* scheelite-type CaMoO4 in I41/a, Sc substituting for Ca, 1 in 8: HSE06 calculated widest gap near the Fermi level 3.969 eV, calculated gap between filled and empty levels 0.000 eV, net spin moment of the cell 1 μB, largest spin moment on one atom 0.242 μB [measured: undoped CaMoO4 (tetragonal scheelite, I41/a): band gap = 4.5 eV (single crystal, optical absorption)]
* chalcopyrite ZnSnAs<sub>2</sub>: HISS calculated widest gap near the Fermi level 1.128 eV, calculated gap between filled and empty levels 1.128 eV [measured: band gap = 0.59 eV (single crystal)]
* K<sub>4</sub>RhO<sub>5</sub> in I4, neutral vacancy on the oxygen sublattice (site 1 of 2), cell size N<sub>atoms</sub> = 30: HSE06 calculated widest gap near the Fermi level 1.617 eV, calculated gap between filled and empty levels 1.617 eV, net spin moment of the cell 9 μB, largest spin moment on one atom 1.568 μB
* K2Li3I5 in C2/m, Zn substituting for Li (4-fold site), 1 in 9: HSE06 calculated widest gap near the Fermi level 2.505 eV, calculated gap between filled and empty levels 1.087 eV, net spin moment of the cell 1 μB, largest spin moment on one atom 0.429 μB
* orthorhombic PbZrO<sub>3</sub>: HISS calculated widest gap near the Fermi level 4.441 eV, calculated gap between filled and empty levels 4.441 eV
* Ca<sub>4</sub>Al<sub>6</sub>O<sub>13</sub> in I-43m, molybdenum-for-calcium substitution, 1/8 substitution: HSE06 calculated widest gap near the Fermi level 2.452 eV, calculated gap between filled and empty levels 1.369 eV, net spin moment of the cell 2 μB, largest spin moment on one atom 1.366 μB
* Y2GeMoO8 in I-4, In substituting for Ge, 1 in 4: mBEEF calculated widest gap near the Fermi level 2.401 eV, calculated gap between filled and empty levels 0.000 eV
* BaN6 in P21/m, As substituting for N (site 5 of 6), 1 in 48: LDA calculated widest gap near the Fermi level 2.700 eV, calculated gap between filled and empty levels 2.700 eV
* Na2SnF6 in P-31m: r²SCAN+D3(BJ) calculated widest gap near the Fermi level 6.306 eV, calculated gap between filled and empty levels 6.306 eV
* Sr3Ca3As4P2 in P-62m, Ge substituting for P, 1 in 6: DSH (remark: doubtful) calculated widest gap near the Fermi level 0.298 eV, calculated gap between filled and empty levels 0.298 eV, net spin moment of the cell 1 μB
* Ba2AlNbO6 in Fm-3m, Mo substituting for Nb, 1 in 4: HSE06 calculated widest gap near the Fermi level 1.855 eV, calculated gap between filled and empty levels 1.567 eV, net spin moment of the cell 1 μB, largest spin moment on one atom 0.812 μB
* MoS<sub>2</sub>Cl<sub>3</sub> in P2<sub>1</sub>/c: HSE06+D3(BJ) calculated widest gap near the Fermi level 2.322 eV, calculated gap between filled and empty levels 2.322 eV
* MgV<sub>2</sub>O<sub>6</sub> in C2/m: DD-r²SCANH calculated widest gap near the Fermi level 5.268 eV, calculated gap between filled and empty levels 5.268 eV
* Ba<sub>4</sub>Sr<sub>4</sub>Ge<sub>4</sub>AsSe<sub>15</sub> in Cm: HISS calculated widest gap near the Fermi level 1.266 eV, calculated gap between filled and empty levels 1.198 eV, largest spin moment on one atom 0.404 μB
* SO3 in P21/c: r²SCAN+rVV10 calculated widest gap near the Fermi level 6.123 eV, calculated gap between filled and empty levels 6.123 eV
* Ga3Al2N2P3 in I-4m2, neutral N-on-P antisite (next to 4 Al), 50-atom cell: B3LYP calculated widest gap near the Fermi level 1.330 eV, calculated gap between filled and empty levels 1.330 eV
* alpha-Na<sub>2</sub>UO<sub>4</sub>: HSE06 calculated widest gap near the Fermi level 3.875 eV, calculated gap between filled and empty levels 3.875 eV
* M'-LuTaO<sub>4</sub> in P2/c, cadmium-for-lutetium substitution, 1/4 substitution: HSE06 calculated widest gap near the Fermi level 5.032 eV, calculated gap between filled and empty levels 0.000 eV, net spin moment of the cell 1 μB, largest spin moment on one atom 0.171 μB
* Ra<sub>2</sub>AuInO<sub>4</sub> in P4/mmm: BEEF-vdW calculated widest gap near the Fermi level 1.039 eV, calculated gap between filled and empty levels 1.039 eV
* Cd<sub>2</sub>Zn<sub>5</sub>S<sub>7</sub> in R3m, iodine-for-sulfur substitution (site 5 of 7), 1/21 substitution: r²SCAN calculated widest gap near the Fermi level 1.732 eV, calculated gap between filled and empty levels 0.000 eV
* SrCaCu<sub>2</sub>F<sub>8</sub> in I-4, chromium-for-copper substitution (site 2 of 2), 1/8 substitution: DD-r²SCANH (remark: doubtful) calculated widest gap near the Fermi level 3.765 eV
* RbVN2 in Fd-3m, C substituting for N, 1 in 16: HSE06 calculated widest gap near the Fermi level 0.809 eV, calculated gap between filled and empty levels 0.000 eV
* ScAuOSe in P2<sub>1</sub>: HSE06 calculated widest gap near the Fermi level 2.159 eV, calculated gap between filled and empty levels 2.159 eV
* Ba<sub>2</sub>YB<sub>2</sub>O<sub>6</sub>Cl in P2<sub>1</sub>/m, neutral vacancy on the oxygen sublattice (site 2 of 4), cell size N<sub>atoms</sub> = 48: evGW0@r²SCAN calculated widest gap near the Fermi level 4.381 eV, calculated gap between filled and empty levels 4.381 eV